Computed values

InAl3N2As2 (space group P3m1) / r²SCAN / atomic volume: 17.5 Å^3/atom
orthorhombic iridium monosilicide / OFR2 / atomic volume: 14.1 Å^3/atom; vs measured: volume 13.99 Å³/atom (diffraction)
W2Nb2CN (space group P3m1) / r²SCAN / atomic volume: 13.1 Å^3/atom
SrAu5 (space group F-43m) / HSE / atomic volume: 20.6 Å^3/atom; vs measured: SrAu5 (P6/mmm): volume 21.10 Å³/atom (diffraction)